[PBE] β-Cu2P2O7 (C2/m): volume = 11.8 Å³ per atom; vs expt.: volume = 10.91 Å³/atom (diffraction)
[SevenNet-0 (machine-learned potential)] Al2B3N3P2 (No. 8), at 15 GPa: volume = 8.9 Å³ per atom
[r²SCAN] Ge3HfO8 (No. 12): volume = 10.1 Å³ per atom
[SevenNet-l3i5 (machine-learned potential)] CdThSe3 (No. 63): volume = 26.4 Å³ per atom
[PET-OMAD-S+D3(BJ) (machine-learned potential)] SiS2-type BeI2: volume = 30.0 Å³ per atom; vs expt.: volume = 34.29 Å³/atom (diffraction)
[RPBE] V2O5 (I4/mmm): volume = 15.8 Å³ per atom; vs expt.: V2O5 (Pmmn): volume = 12.80 Å³/atom (292 K, diffraction)
[LDA] PbOS (No. 129): volume = 16.6 Å³ per atom
[PET-OMat-S (machine-learned potential)] WCoP (No. 62), +2.4% biaxial strain in the (001) plane: volume = 12.6 Å³ per atom